Simulation summary

orthorhombic Cu2CoO3 [#59], element: Cu
functional: PBEsol+U+V (U and V by linear response)
PBEsol+U+V band gap: 2.40 eV
experiment: Cu2CoO3 (Pmmn): band gap 1.34 eV (nanostructure, diffuse reflectance)

orthorhombic CaReO3 [#62], element: Re
functional: PBEsol+U+V (U and V by linear response)
PBEsol+U+V band gap: 2.65 eV

cubic MgCoFe4O8 [#216], element: Fe
functional: PBEsol+U+V (U and V by linear response)
PBEsol+U+V band gap: 1.73 eV

monoclinic Y2CuTiO6 [#14], element: Cu
functional: PBEsol+U+V (U and V by linear response)
PBEsol+U+V band gap: 3.03 eV

monoclinic Li3Fe2O5 [#12], element: Fe
functional: PBEsol+U+V (U and V by linear response)
PBEsol+U+V band gap: 0.49 eV

O3-NaCrO2
functional: PBEsol+U+V (U and V by linear response)
PBEsol+U+V band gap: 4.51 eV

cubic BaReO3 [#221], element: Re
functional: PBEsol+U+V (U and V by linear response)
PBEsol+U+V band gap: 2.76 eV